DFT results

Nb5N6 in P63/mcm by PET-OMAD-S (machine-learned potential) => volume 10.9 Å³ per atom; vs experimental value: volume 11.02 Å³/atom (diffraction)
ordered Mg0.5Hg0.5S in R3m, #160, [11-20] axis strained uniaxially by -0.8% by PBE+D3 (remark: without LO-TO splitting) => highest zone-center phonon 344 cm⁻¹
monoclinic Li2CO3 by GGA-PBEsol => volume 9.7 Å³ per atom; vs experimental value: volume 9.74 Å³/atom (diffraction)
CuSiSb2 in P4/mmm, #123 by GGA-PBE => volume 20.9 Å³ per atom
ZrHf2C3 in P-3m1, #164 by revPBE => density of states within about 0.2 eV of the Fermi level 0.141 states/eV per atom
PtPd2NiSi2 in P3m1, #156 by PET-OMat-S (machine-learned potential) => formation energy -0.55 eV per atom
HfTi3O8 in Cm, -1.5% biaxial strain in the (100) plane, other dimensions held by GGA-PBE => mean distance to the nearest neighbour 1.868 Å, shortest distance from Hf to its first shell of neighbours 1.932 Å, longest distance from Hf to its first shell of neighbours 2.319 Å
ordered In0.5Ga0.5BN2 in R3m, #160 by PET-OMAD-S (machine-learned potential) => elastic constant C44 96.75 GPa
PbHgSSe in Pmm2, #25, pressure: 4.5 GPa by PBE+D3 => volume 23.5 Å³ per atom
La2Lu2N3F3 in Pm by MACE-MPA-0 (machine-learned potential) => volume 16.1 Å³ per atom
ordered Ga0.5Al0.5Sb in R3m, #160, +1.5% biaxial strain parallel to (0001), zero out-of-plane strain by PET-MAD-S 1.6 (machine-learned potential) => energy relative to the unstrained cell 4.856 meV/atom, mean in-plane stress, positive in tension 1.720 GPa
Fe2PtNiB2 in Fmm2, #42 by PET-OMat-S (machine-learned potential) => volume 9.9 Å³ per atom
ordered In1.5Al0.5O3 in R3, #146, R3 atomic arrangement with 50% mixed pairs by GGA-PBE => lattice constant a 5.392 Å, lattice constant c 14.26 Å, density 6.485 g/cm³, mean distance to the nearest neighbour 2.017 Å
Sn2Sb2O7 in P2_1/c, #14 by MACE-MPA-0 (machine-learned potential) => shear modulus (Hill average) 13.21 GPa, Young's modulus (Hill average) 34.96 GPa, Poisson's ratio (Hill average) 0.323, longitudinal speed of sound in a polycrystal 3.369 km/s, transverse speed of sound in a polycrystal 1.724 km/s, elastic Debye temperature 211.3 K
MnTi2SnO6 in R3, +1.5% biaxial strain in the (0001) plane, other dimensions held by GGA-PBEsol => hole mass (harmonic mean over directions) 2.618 m_e, largest spin moment on one atom 4.357 μB, energy relative to the unstrained cell 5.887 meV/atom, mean in-plane stress, positive in tension 5.732 GPa
SrI2 in Fm-3m by PBE+D3(BJ) => hole mass (harmonic mean over directions) 0.598 m_e
ordered Si2.5Ge0.5C2 in R3m, #160 by GGA-PBEsol => formation energy -0.02 eV per atom
ZrRuN2 in R-3m, #166, shear strain of +3.6% between the [0001] and [1-100] directions by GGA-PBEsol => mean distance to the nearest neighbour 2.142 Å, shortest distance from Ru to its first shell of neighbours 2.119 Å, longest distance from Ru to its first shell of neighbours 2.164 Å
ordered In0.25Ga0.25Al0.5N in P-4m2, #115 by GGA-PBE (remark: without LO-TO splitting) => highest zone-center phonon 739 cm⁻¹
ordered Pb3Hg0.5Zn0.5Se4 in P2/m, #10 by GGA-PBE => formation energy -0.48 eV per atom
ordered Si0.75Sn0.25 in P-4m2, #115, ε_biax = -1.6% in the (001) plane by GGA-PBE => lowest optical phonon at the zone centre (negative if imaginary) 94.57 cm⁻¹
WS2 in P2_1/c, #14 by GFN1-xTB (tight binding) => density of states within about 0.4 eV of the Fermi level 0.234 states/eV per atom, energy relative to the P42/mnm structure -114.0 meV/atom
Sc2HfO5 in Cmc2_1, #36 by MACE-MPA-0 (machine-learned potential) => lowest optical phonon at the zone centre (negative if imaginary) 87.84 cm⁻¹
CdHgS2 in P3m1 by PBE+D3(BJ) => calculated smallest direct gap 0.149 eV